Simulation summary

CrNi3Al2 [Cmmm], spins parallel by OFR2 → net magnetic moment 0.56 μB/atom
cadmium nitride [P-3m1, #164] by PBEsol → reflectance at 589 nm 40.59 %, refractive index at 589 nm 3.835, extinction coefficient at 589 nm 1.563, refractive index at 193 nm 2.092, extinction coefficient at 193 nm 1.565
SrPd2SnP [I4mm], +2.4% biaxial strain in the (001) plane by HSE06 → calculated band gap 0.00 eV
Cu6MgGe [P4/mmm, #123] by r²SCAN+rVV10 → volume 12.5 Å³/atom
Zr2NbSb [P4/mmm] by SOGGA → volume 20.3 Å³/atom
Y6NbSe12 [R-3, #148] by r²SCAN → volume 26.8 Å³/atom
Hf3SnO8 [Cmmm, #65] by r²SCAN → mean electron effective mass 0.67 m_e
NbMo2CrN2 [P4mm, #99] by r²SCAN (remark: doubtful) → volume 12.1 Å³/atom
Sc5AgS8 [F-43m, #216], (111)-plane biaxial strain: -1% by HSE06 → calculated smallest direct gap 2.400 eV, energy relative to the unstrained cell 1.756 meV/atom, mean in-plane stress, positive in tension -1.204 GPa
LaFeGa5 [P4/mmm, #123] by PET-OMat-S (machine-learned potential) (remark: not the ground state; without LO-TO splitting) → highest zone-center phonon frequency 233 cm-1
tin dioxide [P-3m1, #164] by r²SCAN+D3(BJ) → calculated smallest direct gap 2.587 eV; vs measured: SnO2 (rutile, P42/mnm): band gap = 3.7 eV
C2H4O2SSe [Pc, #7], at 4.5 gigapascals by r²SCAN+D3(BJ) (remark: without LO-TO splitting) → highest zone-center phonon frequency 3245 cm-1
KCuF6 [R-3, #148] by PET-MAD-S 1.6 (machine-learned potential) → formation energy -1.64 eV/atom
A15 trichromium silicide, (001)-plane biaxial strain: +3% by r²SCAN-L → density of states within about 0.2 eV of the Fermi level 0.730 states/eV per atom, energy relative to the unstrained cell 32.79 meV/atom, mean in-plane stress, positive in tension 14.76 GPa
Co6PtGe4 [P3m1, #156], +3% biaxial strain in (0001), no Poisson relaxation by PBEsol → mean distance to the nearest neighbour 2.381 Å, shortest distance from Co to its first shell of neighbours 2.329 Å, longest distance from Co to its first shell of neighbours 2.927 Å
Heusler TiCo2Al [Fm-3m, #225] by r²SCAN → net magnetic moment 0.25 μB/atom; vs measured: saturation moment per atom = 0.185 μB